First-principles data

We ran DFT (PBEsol) on tetragonal MnFe2Ni9 in P4/mmm and found that its volume is 10.7 Å3/atom.
We ran DFT (PBE) on Al2NP in P3m1 (at 20 GPa) (remark: without LO-TO splitting) and found that its top zone-centre optical mode is 799 cm^-1.
When carobbiite (KF) (+1.5% uniaxial strain along [111], other dimensions held) is calculated with DFT (PBEsol) (remark: without LO-TO splitting), the top zone-centre optical mode is 177 cm^-1. As measured, unstrained KF (Fm-3m) has a highest zone-centre phonon of 185.8 cm⁻¹.
We ran PET-MAD-S 1.6 (machine-learned potential) on α-Zr in P6_3/mmc (remark: without LO-TO splitting) and found that its top zone-centre optical mode is 155 cm^-1.
We ran r2SCAN+rVV10 on rhombohedral InSnPBr in R3m and found that its mean density of states in a window of roughly ±0.2 eV centred on E_F is 0.436 states/eV per atom and its avg. Fermi velocity v_F is 5.098 10⁵ m/s.
We ran DFT (LDA) on rhombohedral TiCrSe3 in R3c and found that its total magnetic moment per atom is 0.43 μB/atom.
We ran DFT (PBE) on hexagonal TaNbVN3 in P-6m2 (P-6m2 order with 14% unlike pairs) and found that its ρ is 9.914 g/cm3, its average nearest-neighbor distance is 2.169 Å, its unit-cell edge length a is 2.901 Å and its unit-cell parameter c is 16.86 Å.
When trigonal Ti2Si3C5 in P3m1 (-0.5% uniaxial strain along [0001]) is calculated with DFT (PBEsol), the E_strain is 0.284 meV/atom and the stress along the uniaxial loading direction (positive for tension) is -1.496 GPa.
We ran HSE06@PBE on monoclinic GeSi3 in C2/m and found that its calculated energy band gap is 1.09 eV.
We ran DFT (r2SCAN) on monoclinic In2Al2As3P in Pm and found that its avg. NN distance at the P site (4 neighbors) is 2.457 Å.
When monoclinic Y2Sc2GaN5 in C2/m is calculated with PET-OMAD-S (machine-learned potential), the volume is 12.2 Å3/atom.
We ran DFT (LDA) on Ti7IrSi8 in Pm (remark: doubtful: it includes the strain energy of another functional's geometry) and found that its E_f is -0.78 eV atom⁻¹.